Within hybrid DFT (HSE06), hexagonal LiI is found to have a calculated VBM–CBM gap of 5.40 eV. Experiment gives LiI (P63mc) an optical gap of 6.12 eV (film, exciton spectrum).
Within DFT (r2SCAN), monoclinic CaLi<sub>2</sub>H<sub>4</sub> (Cm, no. 8) is found to have a calculated VBM–CBM gap of 2.75 eV.
Within HSEsol, ZnPo (F-43m) is found to have a calculated VBM–CBM gap of 0.45 eV.
Ba2InTaO6 (Fm-3m) was studied in r²SCAN+U, at the ground state's structure, where its estimated 5d level depth (E<sub>C</sub> − E_5d) of divalent europium equals 0.43 eV.
tetragonal W<sub>3</sub>K<sub>2</sub>O<sub>10</sub> (I4/mmm, no. 139) was studied in DFT (r2SCAN), where its mass density equals 6.87 g/cc, its energy relative to competing phases equals 98 meV atom⁻¹ and its E<sub>coh</sub> per atom equals 5.88 eV atom⁻¹.
orthorhombic NbBr<sub>3</sub> (Pmmn, no. 59) was studied in r²SCAN+D4, where its average volume per atom equals 29.8 Å³/atom.
triclinic NiCs<sub>4</sub>O<sub>2</sub>Br<sub>3</sub> (P-1, no. 2) was studied in r²SCAN+U, where its average volume per atom equals 37.3 Å³/atom.
monoclinic Cu<sub>2</sub>BiLaS<sub>4</sub> (Pc, no. 7) was studied in DFT (PBE), where its ΔH<sub>f</sub> equals -0.85 eV atom⁻¹.
Within DFT (r2SCAN), rhombohedral Zn<sub>4</sub>Au<sub>3</sub>Ir (R3, no. 146) is found to have a calculated VBM–CBM gap of 0.00 eV.
cubic Zr2C (Fd-3m) was studied in DFT (r2SCAN), where its mass density equals 6.16 g/cc, its E<sub>coh</sub> per atom equals 7.07 eV atom⁻¹ and its N(E<sub>F</sub>) equals 0.29 per eV per atom.
Within DFT (PBE), orthorhombic ZnCdNa<sub>2</sub>Sb<sub>2</sub> (Pmn2<sub>1</sub>, no. 31) is found to have a mass density of 4.95 g/cc, an energy relative to competing phases of 14 meV atom⁻¹, an E<sub>coh</sub> per atom of 1.88 eV atom⁻¹ and a N(E<sub>F</sub>) of 0.015 per eV per atom.
Within DFT (PBE), SrLa2Sc2O7 (I4/mmm) is found to have a ΔH<sub>f</sub> of -3.34 eV atom⁻¹.
Within the learned potential PET-OMATPES, at its own relaxed structure and not DFT's, rhombohedral Co<sub>2</sub>HgTe<sub>3</sub> (R-3, no. 148) is found to have a volume after relaxation with a machine learning potential of 21.23 Å³/atom, a MLIP formation energy (MLIP-relaxed structures) of 0.000 eV atom⁻¹ and a ML-potential decomposition energy (negative if stable, all structures relaxed with the same potential) of 165 meV atom⁻¹.
CrOF (Pmmn) was studied in r²SCAN+rVV10, where its maximum local moment m<sub>max</sub> equals 2.43 μB, its net magnetization equals 0.00 T and its energy change from FM to the most stable non-FM ordering equals -1.1 meV per magnetic atom.
Within DD-r²SCANH with spin-orbit coupling, cubic WNa<sub>2</sub>O<sub>4</sub> is found to have an offset of the lowest direct gap above the band gap computed with DD-r²SCANH of 0.00 eV.
Within DFT (r2SCAN), orthorhombic ZnPtCa<sub>2</sub> (Pmc2<sub>1</sub>, no. 26) is found to have a net magnetization of 0.00 μ_B/atom.
tetragonal La<sub>5</sub>NaS<sub>8</sub> (I-4, no. 82) was studied in DFT (r2SCAN), where its energy required to release solid S equals 2.85 eV atom⁻¹ and its first-step mass loss due to S release equals 6.6 %.
rhombohedral VTaCN (R3m, no. 160) was studied in DFT (r2SCAN), where its rigidity modulus equals 164 GPa and its E equals 417 GPa.
rhombohedral NbOsLi<sub>2</sub>O<sub>6</sub> (R3, no. 146) was studied in hybrid DFT (HSE06), where its calculated VBM–CBM gap equals 2.14 eV.
Within DFT (PBE), D022 TaPd3 (I4/mmm) is found to have a net magnetization of 0.00 μ_B/atom.
Within r²SCAN (on a learned potential's structures, which DFT didn't relax again where its forces were small, with any size correction from that potential's own relaxations), rhombohedral LaAgO<sub>2</sub> (R-3m, no. 166) (ion: Ag, by: vacancy, directions: 1) is found to have a silver vacancy migration energy of 0.91 eV.
GdAuPb (F-43m) was studied in DFT (r2SCAN), where its maximum local moment m<sub>max</sub> equals 7.08 μB, its net magnetization equals 0.00 T, its magnitude of the spin polarization at the Fermi level equals 0.0 % and its energy change from FM to the most stable non-FM ordering equals -15.5 meV per magnetic atom.
Within DFT (PBEsol), trigonal U<sub>2</sub>La<sub>2</sub>O<sub>9</sub> (P-3m1, no. 164) is found to have an average volume per atom of 13.7 Å³/atom.
NiCr2GeO6 (R3) was studied in r²SCAN+U, where its net magnetization equals 0.20 μ_B/atom.